At the HSE06 level, Ca4Ni4Al (C2/m) (+0.75% biaxial strain in the (010) plane) shows a mean density of states in a window of roughly ±0.2 eV centred on EF of 0.378 states/eV per atom, a total energy per atom referenced to zero strain of 0.728 meV/atom and a half-trace of the in-plane stress tensor (compression negative) of 0.730 GPa. According to DSH, ScNbO4 (Cmmm) has a computed energy band gap of 4.32 eV. Experiment gives ScNbO4 (monoclinic wolframite-type, P2/c) a band gap of 4.8 eV (powder, UV-vis diffuse reflectance).